In experiments on Eu3BeO5 (P21/c), the volume is 12.28 Å³/atom (diffraction). We ran r²SCAN on Eu3BeO5 (Pnma) and found that its mean atomic volume is 12.2 Å³/atom.
When hexagonal ZnMn₃C₂ (P6₃/mmc) is calculated with r²SCAN, the mean atomic volume is 10.5 Å³/atom.
We ran r²SCAN on orthorhombic VNa₅O₄F₂ (Amm2) and found that its mean atomic volume is 13.6 Å³/atom.
When C20H20Cl2CoN4O10 (P-1) is calculated with r2SCAN+rVV10, the mean atomic volume is 9.8 Å³/atom.
When HfTa2N4 (Cmcm) is calculated with r²SCAN, the mean atomic volume is 11.1 Å³/atom.
When triclinic Au₅Cu₂Pd₂ (P1̄) is calculated with r²SCAN, the mean atomic volume is 15.7 Å³/atom.
We ran r²SCAN on monoclinic MnY₂Na₃S₆ (C2/m) and found that its mean atomic volume is 21.4 Å³/atom.
When orthorhombic ScRbP₂S₆ (Fdd2) is calculated with r2SCAN+rVV10, the mean atomic volume is 28.8 Å³/atom.
When rhombohedral Ti₄CeS₈ (R3̄m) is calculated with r²SCAN, the mean atomic volume is 21.2 Å³/atom.
As measured, Ba2GdNbO6 (I4/m) has a volume of 15.33 Å³/atom (diffraction). When Ba2GdNbO6 (Fm-3m) is calculated with r²SCAN, the mean atomic volume is 15.5 Å³/atom.
We ran r²SCAN on tetragonal PtNi₂Cr (I4̄m2) and found that its mean atomic volume is 12.3 Å³/atom.
We ran r2SCAN+rVV10 on triclinic C₁₁H₁₁Cl₂N₃O₃ (P1̄) and found that its mean atomic volume is 10.1 Å³/atom.
Experimentally, C5H4Cl2N2O (Pna21) has a volume of 12.48 Å³/atom (100 K, diffraction). We ran r2SCAN+rVV10 on orthorhombic C₅H₄Cl₂N₂O (Pna2₁) and found that its mean atomic volume is 11.9 Å³/atom.
When Ir2NbAl (P4/mmm) is calculated with r²SCAN, the mean atomic volume is 14.6 Å³/atom.
We ran r²SCAN on cubic Ni₆Zr₃Si₂ (Im3̄m) and found that its mean atomic volume is 13.6 Å³/atom.
We ran r2SCAN+rVV10 on monoclinic TmKCl₄ (C2/c) and found that its mean atomic volume is 31.5 Å³/atom.
We ran r²SCAN on tetragonal Rh₅ZrHf₄ (P4/mmm) and found that its mean atomic volume is 17.3 Å³/atom.
When tetragonal In₂AuPtCa (P4/nmm) is calculated with r²SCAN, the mean atomic volume is 23.0 Å³/atom.
We ran r²SCAN on La12Cu5Ga (Immm) and found that its mean atomic volume is 29.3 Å³/atom.
When MoCo2Ge3 (Pmc21) is calculated with r²SCAN, the mean atomic volume is 14.2 Å³/atom.
When tetragonal RuLaGe (I4/mmm) is calculated with r²SCAN, the mean atomic volume is 22.4 Å³/atom.
When orthorhombic Cu₂Pt₂P (Ccc2) is calculated with r²SCAN, the mean atomic volume is 13.8 Å³/atom.
We ran r2SCAN+rVV10 on monoclinic PtPBr₂ (Cm) and found that its mean atomic volume is 23.4 Å³/atom.
When rhombohedral Sr₁₂Ba₁₇ (R3m) is calculated with r²SCAN, the mean atomic volume is 64.8 Å³/atom.